compound, symmetry, measured, functional, enthalpy of formation [eV per atom]
BaCa3Rh, P63/mmc, -, DFT-r2SCAN, -0.24
Au₂ScO₄, #15, -, DFT-r2SCAN, -1.35
ScCo₃Si₂, #12, -, DFT-r2SCAN, -0.55
CaMg₂Ga₄, #15, -, DFT-r2SCAN, -0.33
AgAsSeO6, P312, -, DFT-r2SCAN, -0.77
CrV2O4, I41/a, -, r2SCAN+U, -2.27
AlPO₄-11, #46, "AlPO4 (P3221): formation enthalpy = -1734 kJ/mol (298.15 K, HF solution calorimetry of Juza et al.)", DFT-r2SCAN, -2.84
CaPtIn₅, #123, -, DFT-r2SCAN, -0.50